Computed values

## C4H12Br6O4Ta2 [P-1], at p = 0.5 GPa
DFT-LDA results
remark: doubtful
hole effective mass (harmonic mean over directions): 4.667 m0

## In2Sb2S3Te3 [P2/m], +2.4% shear strain between [100] and [010]
DFT-LDA results
D(E) averaged from about 0.2 eV below to about 0.2 eV above EF: 0.239 states/eV per atom

## U-Cu-In compound U2Cu2In [P4/mbm]
DFT-LDA results
remark: not the ground state; doubtful: it includes the strain energy of another functional's geometry
E_f: 0.41 eV per atom

## W-Fe-Ni compound WFeNi6 [P4/mmm], at p = 5 GPa
GGA-PBEsol results
calculated VBM–CBM gap: 0.00 eV

## C10H10F6IN2P [C2/m]
DD-PBE0 results
calculated smallest direct gap: 6.627 eV

## Ti-Co-Ir-Al compound TiCoIrAl [P4222]
GGA-PBEsol results
E_f: -0.75 eV per atom

## defect chalcopyrite Ga2MnSe4, uniaxial strain ε = -0.5% along [001]
HSE results
largest single-site spin moment (m_max): 4.494 μB
median optical excitation energy: 6.358 eV
total energy per atom referenced to zero strain: 0.056 meV atom⁻¹
tension-positive uniaxial stress: -0.156 GPa
expt.: unstrained Ga2MnSe4 (I-4): ordered moment 4.8 μB (for Mn, neutron powder diffraction at 4.2 and 3 K)

## niobium tungsten sulfide (NbWS4) [R3m]
PET-MAD-S 1.6 (machine-learned potential) results
remark: doubtful: it includes the strain energy of another functional's geometry
E_f: -1.07 eV per atom

## hafnium titanium molybdenum sulfide (HfTi3MoS10) [P3m1]
HSE results
calculated VBM–CBM gap: 0.00 eV

## hafnium vanadium carbide (HfV2C2) [R-3m]
GGA-PBEsol results
D(E) averaged from about 0.2 eV below to about 0.2 eV above EF: 0.436 states/eV per atom

## CGaTi2 MAX phase [P63/mmc]
MS-PBEl results
V/N: 13.7 Å^3/atom

## Ta-Nb-W compound Ta2NbW8 [C2/m]
MS-PBEl results
D(E) averaged from about 0.4 eV below to about 0.4 eV above EF: 0.419 states/eV per atom

## scandium bismuth sulfide (ScBiS3) [R3c], biaxially strained by +2% in the (0001) plane
r2SCAN+rVV10 results
calculated smallest direct gap: 2.037 eV

## ordered In0.75Ga0.25P0.75Sb0.25 [Cm]
GGA-PBEsol results
bulk elastic modulus: 61 GPa

## Mn-Pt-Ni compound MnPt3Ni4 [P4/mmm], biaxially strained by -0.5% in the (001) plane
HSE12s results
remark: not the ground state
calculated VBM–CBM gap: 0.00 eV

## Pd-Pt-Ni compound PdPt4Ni3 [I4/mmm]
GGA-PBEsol results
V/N: 13.4 Å^3/atom